According to PET-OMat-S+D3(BJ) (machine-learned potential), RbBe2BO3F2 in R32 (-3.6% biaxial strain in the (0001) plane) has an average volume per atom of 12.3 Å^3/atom. Experiment gives unstrained RbBe2BO3F2 (R32) a volume of 12.53 Å³/atom (293 K, diffraction).

At the r2SCAN meta-GGA level, SnSi3O8 in P3m1 shows an average volume per atom of 19.4 Å^3/atom.

According to r2SCAN meta-GGA, ThRu2Pb2 in I4/mmm has an average volume per atom of 22.9 Å^3/atom.

According to DFT (PBEsol), lithium tantalate in R-3c (-2.25% uniaxial strain along [1-100]) has an average volume per atom of 10.5 Å^3/atom. Measurements on unstrained LiTaO3 (R3c) find a volume of 10.56 Å³/atom (diffraction).